Calculated properties

At the the Hubbard-I limit (on PBEsol, with multiplets scaled to measurement) level, MgZn2-type EuMg2 shows a f-ion oxidation state (Hubbard-I) of 2.
At the the Hubbard-I limit (on PBEsol, with multiplets scaled to measurement) level, BaEuO2 in P4/nmm shows a f-ion oxidation state (Hubbard-I) of 2.
According to the Hubbard-I limit (on PBEsol, with multiplets scaled to measurement), GdSI in Pmmn has a f-ion oxidation state (Hubbard-I) of 3 and a valence-band-to-f charge-transfer energy in the Hubbard-I approximation of 6.1 eV.
At the the Hubbard-I limit (on PBEsol, with multiplets scaled to measurement) level, EuSiF6 in R-3m shows a f-ion oxidation state (Hubbard-I) of 2.
According to the Hubbard-I limit (on PBEsol, with multiplets scaled as the lanthanides' are), UOSe in P4/nmm has a f-ion oxidation state (Hubbard-I) of 4 and a valence-band-to-f charge-transfer energy in the Hubbard-I approximation of 1.4 eV.